* B4NAs3 (Amm2): HSE03 mean atomic volume 11.6 Å3/atom
* MgGa (P-6m2): HSE06 density of electronic states g(E) within roughly 0.2 eV on either side of the Fermi level 0.313 states/eV per atom, ⟨vF⟩ 13.70 10⁵ m/s
* anti-ThCr2Si2-type Gd₂BiO₂, ε_biax = +2% in the (001) plane, all other strains zero: SCAN+rVV10 density of electronic states g(E) within roughly 0.2 eV on either side of the Fermi level 0.126 states/eV per atom, spin polarization P close to the Fermi level -2.46 %, maximum site-projected spin moment 6.841 Bohr magnetons
* InAl2BN4 (P-42m), at 5 GPa: PBEsol mean atomic volume 10.0 Å3/atom
* Mg₄CuZn (I422): r2SCAN+D4 (remark: doubtful) density of electronic states g(E) within roughly 0.2 eV on either side of the Fermi level 0.285 states/eV per atom
* Cu₂AuIn (P4/mmm): rev-vdW-DF2 (remark: without LO-TO splitting) top zone-centre optical mode 183 1/cm
* BaPdBi₂O₆ (R3): SevenNet-l3i5 (machine-learned potential) mean atomic volume 17.1 Å3/atom
* Pt₃Te₂Se₄ (Cm): r2SCAN+D3(BJ) mean atomic volume 22.0 Å3/atom
* Zn₂SnSiO₆ (R3), +1.2% (11-20) biaxial strain: CHGNet 0.3.0+D3(BJ) (machine-learned potential) total energy per atom referenced to zero strain 2.325 meV per atom, ⟨σ∥⟩ (tension positive) 3.024 GPa
* Lu2InF7 (Cmmm): SevenNet-0 (machine-learned potential) elastic Debye temperature θD 291.5 K
* Sr2AlGeP (P21/m): HLE17 (remark: doubtful) directionally averaged hole effective mass (harmonic mean) 0.257 m0
* AlB₂N₃ (I-4m2), under 6 GPa pressure: r²SCAN dilatation ΔV/V -1.855 %
* Nb₂CrRu (Fm-3m): HSE06 (remark: doubtful) ⟨vF⟩ 5.851 10⁵ m/s
* IrSnSe₄ (C2/m): HSE06+D3(BJ) bulk modulus K 62 GPa
* NiCu₂ (P-62m): r2SCAN+rVV10 E_f 0.10 eV/atom
* ordered In₀.₈₇₅Al₀.₁₂₅Sb (F-43m): M06-HF calculated minimum direct band gap 4.900 eV
* AgScO2 (P63/mmc): GW (G₀W₀@LDA) calculated energy gap 3.59 eV [experimental value: AgScO2 (R-3m): optical gap = 3.8 eV (powder, diffuse reflectance)]
* zinc blende GaN, +1.2% shear deformation between [110] and [001]: HSE06+BSE refractive index at λ = 589 nm from the Bethe–Salpeter equation 2.552 [experimental value: unstrained GaN (zincblende, F-43m): refractive index = 2.5 (at 413 nm)]
* CaMoB₄ (P6/mmm): r²SCAN (remark: doubtful: two programs disagree under PBEsol) bulk resistivity at room temperature 15.0 micro-ohm cm
* BaMgAg₂ (R-3m): HSE12s calculated energy gap 0.00 eV
* HfTaCoNi (Amm2): PBEsol softest optical mode frequency at q = 0 (negative if unstable) 100.7 1/cm
* La₂Cu₂Sn (Cmmm): HSE06 mean atomic volume 24.5 Å3/atom
* NbPdGe (I4mm): SevenNet-l3i5 (machine-learned potential) (remark: doubtful: it relaxed to a cell whose proportions differ from the given one's by over 8%) mean atomic volume 16.2 Å3/atom
* Ba₃SrHf₄O₁₂ (Amm2), +3.6% (001) biaxial strain: r²SCAN (remark: doubtful) total energy per atom referenced to zero strain 35.79 meV per atom, ⟨σ∥⟩ (tension positive) 10.71 GPa
* Co₆ZnGaPb₄ (P6/mmm): PET-OMat-S (machine-learned potential) (remark: without LO-TO splitting) top zone-centre optical mode 234 1/cm
* Ca₄MgTe₅ (Immm): HISS calculated energy gap 2.72 eV
* Rb₂VF₄ (I4/mmm), +1% (001) biaxial strain: HSE06 mean atomic volume 17.7 Å3/atom
* ScAgSSe (R3m): LDA directionally averaged hole effective mass (harmonic mean) 0.339 m0
* InNbO₄ (F-43m): PBEsol bulk modulus K 75 GPa [experimental value: InNbO4 (P2/c): bulk modulus = 179 GPa (powder, synchrotron X-ray diffraction under pressure)]
* SrRu₂Ga₃ (P6/mmm), constrained to the CaRu₂Ga₃ lattice: r²SCAN bulk resistivity at room temperature 39.0 micro-ohm cm
* CoNi₃ (R-3m), ε_biax = +2.4% in the (0001) plane, all other strains zero: EAM (force field) (remark: without LO-TO splitting) top zone-centre optical mode 297 1/cm
* Ca₃Zn₂P₄ (C2/m): LAK (remark: doubtful: it includes the strain energy of another functional's geometry) E_f -0.96 eV/atom